{"compound": "Mg2Ga2S2Se3", "space_group": "P-3m1, no. 164", "method": "PET-OMat-S+D3(BJ) (machine-learned potential)", "bulk elastic modulus [GPa]": 39}
{"compound": "alpha-PbO2-type GeO2", "space_group": "Pbcn", "observed": "bulk modulus 256 GPa (powder, diamond-anvil X-ray diffraction)", "method": "DFT-r2SCAN", "bulk elastic modulus [GPa]": 260}
{"compound": "PbSn3Se4", "space_group": "Cmmm", "method": "PET-OMAD-S (machine-learned potential)", "bulk elastic modulus [GPa]": 49}
{"compound": "RuCuO4", "space_group": "P21/c, no. 14", "method": "SevenNet-0 (machine-learned potential)", "bulk elastic modulus [GPa]": 140}